Simulation summary

When YAl₃N₄ (space group P-43m) is calculated with DFT-PBEsol, the density is 3.859 g/cm³, the mean distance to the nearest neighbour is 1.968 Å, the lattice constant a is 4.598 Å and the mean distance from the Y site to its 4 nearest neighbours is 2.168 Å.
Experiment gives W (Im-3m) a density of 19.2 g/cm³ (bcc, 293 K) and a = 3.165 Å (bcc, hydrogen annealed at 1400 C). When W (space group Im-3m) is calculated with DFT-r2SCAN, the density is 19.12 g/cm³, the mean distance to the nearest neighbour is 2.748 Å, the lattice constant a is 3.173 Å and the mean distance from the W site to its 8 nearest neighbours is 2.748 Å.
When SiC (P63mc) is measured, the density is 3.16 g/cm³ (4H) and a = 3.07, c = 10.1 Å (4H, 300 K). When 4H-SiC (space group P6₃mc) (initial symmetry P63mc) is calculated with DFT-PBEsol, the density is 3.223 g/cm³, the mean distance to the nearest neighbour is 1.884 Å, the lattice constant a is 3.078 Å, the lattice constant c is 10.07 Å and the shortest distance from Si to another atom is 1.883 Å.
We ran DFT-PBEsol on Ba₂NbTiO₆ (space group P4/mmm) and found that its density is 6.484 g/cm³, its mean distance to the nearest neighbour is 2.170 Å, its lattice constant a is 4.032 Å, its lattice constant c is 8.058 Å and its mean distance from the Nb site to its 6 nearest neighbours is 2.014 Å.
We ran DFT-PBE on Hf3TiO8 (space group I-42m) and found that its density is 8.907 g/cm³, its mean distance to the nearest neighbour is 1.981 Å, its lattice constant a is 5.034 Å, its lattice constant c is 10.47 Å and its mean distance from the Ti site to its 4 nearest neighbours is 1.863 Å.
When Ba₂SrHf₃O₉ (space group Cmmm) is calculated with DFT-PBEsol, the density is 8.156 g/cm³, the mean distance to the nearest neighbour is 2.232 Å, the lattice constant a is 5.851 Å, the lattice constant b is 17.53 Å, the lattice constant c is 4.135 Å and the mean distance from the Hf site to its 6 nearest neighbours is 2.068 Å.
When BaBi2Pb (space group P4/mmm) is calculated with DFT-PBEsol, the density is 9.797 g/cm³, the mean distance to the nearest neighbour is 3.558 Å, the lattice constant a is 5.105 Å, the lattice constant c is 4.959 Å and the mean distance from the Ba site to its 12 nearest neighbours is 3.576 Å.
We ran DFT-PBE on Hg₃Bi₂ (space group P-3m1) and found that its density is 9.878 g/cm³, its mean distance to the nearest neighbour is 3.124 Å and its mean distance from the Hg site to its first shell of neighbours is 3.643 Å.
We ran DFT-PBE on Ta2MnFe (space group P4/mmm) and found that its density is 13.68 g/cm³, its mean distance to the nearest neighbour is 2.650 Å, its lattice constant a is 3.068 Å, its lattice constant c is 6.098 Å and its mean distance from the Ta site to its 8 nearest neighbours is 2.651 Å.
When TiSi₄C₅ (space group Imm2) is calculated with DFT-r2SCAN, the density is 3.364 g/cm³, the mean distance to the nearest neighbour is 1.897 Å, the lattice constant a is 3.115 Å, the lattice constant b is 15.78 Å, the lattice constant c is 4.423 Å and the mean distance from the Ti site to its 4 nearest neighbours is 2.025 Å.
When Li3Mg5 (space group P3m1) is calculated with DFT-PBE, the density is 1.355 g/cm³, the mean distance to the nearest neighbour is 3.088 Å, the lattice constant a is 3.155 Å, the lattice constant c is 20.23 Å and the mean distance from the Mg site to its 12 nearest neighbours is 3.147 Å.
When Mg₂Zn₂SeTe₃ (space group Fmm2) is calculated with DFT-r2SCAN, the density is 4.541 g/cm³, the mean distance to the nearest neighbour is 2.583 Å, the lattice constant a is 8.664 Å, the lattice constant b is 8.724 Å, the lattice constant c is 12.41 Å and the mean distance from the Zn site to its 4 nearest neighbours is 2.623 Å.
When Mg₂CaHgO₄ (space group R3m) is calculated with PBE+D3(BJ), the density is 6.270 g/cm³, the mean distance to the nearest neighbour is 2.228 Å, the lattice constant a is 3.191 Å, the lattice constant c is 31.82 Å and the mean distance from the Ca site to its 6 nearest neighbours is 2.308 Å.
We ran DFT-r2SCAN on NbAl5 (space group P6322) and found that its density is 3.948 g/cm³, its mean distance to the nearest neighbour is 2.785 Å, its lattice constant a is 4.971 Å, its lattice constant c is 8.958 Å and its mean distance from the Nb site to its 12 nearest neighbours is 2.827 Å.
Experimentally, unstrained LiCl (Fm-3m) has a density of 2.07 g/cm³ (theoretical density). We ran DFT-PBEsol on rock-salt LiCl (space group Fm-3m) ((110)-plane biaxial strain: +1.6%) and found that its density is 2.122 g/cm³, its mean distance to the nearest neighbour is 2.540 Å, its shortest distance from Li to its first shell of neighbours is 2.540 Å, its longest distance from Li to its first shell of neighbours is 2.571 Å and its strain normal to the (110) plane is -0.838 %.
Experimentally, K3P (P63/mmc) has a = 5.691, c = 10.05 Å (Na3As type). We ran DFT (LDA) on K3P (space group P63/mmc) and found that its density is 1.919 g/cm³, its mean distance to the nearest neighbour is 3.205 Å, its lattice constant a is 5.513 Å, its lattice constant c is 9.745 Å and its mean distance from the P site to its 5 nearest neighbours is 3.201 Å.
When Nb₄CN₃ (space group C2/m) (ordered, space group C2/m) is calculated with DFT-PBE, the density is 8.165 g/cm³ and the mean distance to the nearest neighbour is 2.209 Å.
Experimentally, TiS (hexagonal, P63/mmc) has a density of 4.46 g/cm³ (theoretical density). We ran DFT-PBE on TiS (space group P4/nmm) and found that its density is 3.957 g/cm³, its mean distance to the nearest neighbour is 2.469 Å, its lattice constant a is 3.308 Å and its mean distance from the Ti site to its 6 nearest neighbours is 2.552 Å.
We ran DFT-r2SCAN on In₄AlSbAs₄ (space group Cm) and found that its density is 5.274 g/cm³, its mean distance to the nearest neighbour is 2.589 Å, its lattice constant a is 14.30 Å, its lattice constant b is 4.333 Å, its lattice constant c is 10.57 Å and its β of the conventional cell is 119.3 °.
As measured, LiHS (Ama2) has a = 6.157, b = 5.618, c = 5.515 Å (diffraction, on the paper's own axes). As measured, LiHS (P42/mmc) has a density of 1.38 g/cm³. When LiHS (space group Ama2) is calculated with DFT-r2SCAN, the density is 1.421 g/cm³, the mean distance to the nearest neighbour is 1.721 Å, the lattice constant a is 6.085 Å, the lattice constant b is 5.520 Å, the lattice constant c is 5.568 Å and the shortest distance from Li to another atom is 2.478 Å.
We ran DFT-PBE on ZnFeO₂ (space group Pmmm) and found that its density is 6.253 g/cm³, its mean distance to the nearest neighbour is 2.164 Å, its lattice constant a is 2.985 Å, its lattice constant b is 3.150 Å, its lattice constant c is 4.329 Å and its mean distance from the Zn site to its 6 nearest neighbours is 2.168 Å.
When Na₂H₂AsI (space group Pm) is calculated with DFT-PBE, the density is 3.211 g/cm³, the mean distance to the nearest neighbour is 2.208 Å, the lattice constant a is 4.999 Å, the lattice constant b is 3.920 Å, the lattice constant c is 6.654 Å and the β of the conventional cell is 97.76 °.
Experimentally, RbZn2BO3Br2 (R32) has a = 4.982, c = 29.2 Å (single crystal, 293 K, single-crystal X-ray diffraction). When RbZn₂BO₃Br₂ (space group R32) is calculated with DFT-r2SCAN, the density is 3.412 g/cm³, the mean distance to the nearest neighbour is 1.958 Å, the lattice constant a is 4.996 Å, the lattice constant c is 29.37 Å and the mean distance from the Br site to its first shell of neighbours is 2.402 Å.
We ran DFT-PBEsol on ZrTaW₂Mo₄ (space group R-3m) and found that its density is 13.12 g/cm³, its mean distance to the nearest neighbour is 2.729 Å, its lattice constant a is 4.506 Å, its lattice constant c is 22.11 Å and its mean distance from the Zr site to its 8 nearest neighbours is 2.775 Å.
When Li₆HgCl₈ (space group Fm-3m) is calculated with DFT-PBE, the density is 3.022 g/cm³, the mean distance to the nearest neighbour is 2.627 Å, the lattice constant a is 10.49 Å and the mean distance from the Hg site to its 6 nearest neighbours is 2.672 Å.
In experiments on ZnSnAs2 (I-42d), the density is 5.53 g/cm³ (298 K, pycnometry) and a = 5.852 Å. We ran DFT-PBEsol on chalcopyrite ZnSnAs₂ and found that its density is 5.525 g/cm³, its mean distance to the nearest neighbour is 2.495 Å, its lattice constant a is 5.846 Å, its lattice constant c is 11.75 Å and its mean distance from the Sn site to its 4 nearest neighbours is 2.625 Å.
When RbScHf₂O₆ (space group Amm2) is calculated with DFT-r2SCAN, the density is 7.016 g/cm³, the mean distance to the nearest neighbour is 2.093 Å, the lattice constant a is 8.145 Å, the lattice constant b is 5.696 Å, the lattice constant c is 5.952 Å and the mean distance from the Rb site to its 20 nearest neighbours is 3.254 Å.
We ran DFT-PBEsol on Ta2VP3 (space group P-6) and found that its density is 8.406 g/cm³, its mean distance to the nearest neighbour is 2.403 Å, its lattice constant a is 6.087 Å, its lattice constant c is 3.114 Å and its mean distance from the P site to its 5 nearest neighbours is 2.428 Å.
We ran DFT-r2SCAN on Nb₃HfO₈ (space group Imm2) and found that its density is 6.730 g/cm³, its mean distance to the nearest neighbour is 2.007 Å, its lattice constant a is 6.891 Å, its lattice constant b is 6.902 Å and its lattice constant c is 12.14 Å.
We ran DFT-PBE on InBPSb (space group P3m1) and found that its density is 5.556 g/cm³, its mean distance to the nearest neighbour is 2.501 Å, its lattice constant a is 3.281 Å, its lattice constant c is 26.78 Å and its mean distance from the B site to its 4 nearest neighbours is 2.050 Å.
When GaB₂N₂P (space group P3m1) is calculated with DFT-r2SCAN, the density is 4.256 g/cm³, the mean distance to the nearest neighbour is 1.653 Å, the lattice constant a is 3.018 Å, the lattice constant c is 7.437 Å and the mean distance from the Ga site to its 3 nearest neighbours is 1.905 Å.
We ran DFT-PBE on ordered InSb₀.₅As₀.₅ (space group Pmm2) and found that its density is 5.367 g/cm³, its mean distance to the nearest neighbour is 2.757 Å, its lattice constant a is 4.541 Å, its lattice constant b is 4.541 Å, its lattice constant c is 19.19 Å and its mean distance from the Sb site to its 4 nearest neighbours is 2.841 Å.